Calculated properties

SSn3Te2 (P-3m1), +1% [0001] uniaxial strain; SevenNet-0 (machine-learned potential); lowest optical phonon at the zone centre (negative if imaginary) -58.47 cm⁻¹
HgS2Zn (R3m), P = 6 GPa; Stillinger-Weber (force field); lowest optical phonon at the zone centre (negative if imaginary) 88.88 cm⁻¹
NiSi (Pmmn); PET-OMat-S (machine-learned potential); lowest optical phonon at the zone centre (negative if imaginary) 184.6 cm⁻¹
IrMnTi2 (P4/mmm); PBE; lowest optical phonon at the zone centre (negative if imaginary) 161.2 cm⁻¹
HfO6Zn2Zr (Fm-3m); r2SCAN; lowest optical phonon at the zone centre (negative if imaginary) -356.3 cm⁻¹
4H-CSi (P6_3mc), (0001) in-plane biaxial strain of -3%; PBE; lowest optical phonon at the zone centre (negative if imaginary) 189.7 cm⁻¹; mean electronic relative permittivity 7.038; long-wavelength refractive index (mean over directions) 2.653; birefringence (extraordinary less ordinary index) 0.104 [observed: CSi (4-layer polytype, P63mc): size of the birefringence 0.0543 (doped, at 584 nm, interference fringes in a prism); unstrained CSi (4H, P63mc): electronic permittivity 6.78 (along c), refractive index 2.7 (298 K)]
AlB5Sb6 (Amm2); PET-MAD-S 1.6+D3(BJ) (machine-learned potential); lowest optical phonon at the zone centre (negative if imaginary) -157.3 cm⁻¹
MoSSe, 2D form; PET-OMAD-S (machine-learned potential); lowest optical phonon at the zone centre (negative if imaginary) 130.3 cm⁻¹
wurtzite ZnO (P63mc), -1% uniaxial strain along [11-20]; Tersoff (force field); lowest optical phonon at the zone centre (negative if imaginary) 99.43 cm⁻¹
S3SbTl3 (R3m), +0.75% [11-20] uniaxial strain; PBEsol; lowest optical phonon at the zone centre (negative if imaginary) 31.89 cm⁻¹
Bi2NiRu (P-3m1); vdW-DF-C09; lowest optical phonon at the zone centre (negative if imaginary) 109.8 cm⁻¹
AlAs5Ga4 (I-4m2), in the Ga4AlP5 lattice; PBE; lowest optical phonon at the zone centre (negative if imaginary) 55.78 cm⁻¹
Cd3SSeTe (P3m1), (0001) in-plane biaxial strain of +1.5%; PET-OMat-S (machine-learned potential); lowest optical phonon at the zone centre (negative if imaginary) 28.02 cm⁻¹
IrNiSi (Amm2); MACE-MPA-0 (machine-learned potential); lowest optical phonon at the zone centre (negative if imaginary) 70.38 cm⁻¹
C3N3NbTi5 (P3m1); MACE-MPA-0 (machine-learned potential); lowest optical phonon at the zone centre (negative if imaginary) 103.2 cm⁻¹
CMo2N3Ta2 (P3m1); MACE-MPA-0 (machine-learned potential); lowest optical phonon at the zone centre (negative if imaginary) 57.55 cm⁻¹